Simulation summary

Q: What does MACE-MPA-0+D3(BJ) (machine-learned potential) give for NaBH8O7 (P-1) (-2% biaxial strain in the (001) plane)?
A: The mean atomic volume is 8.5 Å3/atom.
Experiment gives unstrained NaBH8O7 (P-1) a volume of 8.69 Å³/atom (diffraction).

Task: estimate the PBEsol result for 4H-RuBaO$_{3}$ (P6$_{3}$/mmc, #194) (+1% biaxial strain in the (0001) plane).
Answer: mean atomic volume 13.3 Å3/atom
In experiments on unstrained RuBaO3 (R-3m), the volume is 13.78 Å³/atom (diffraction).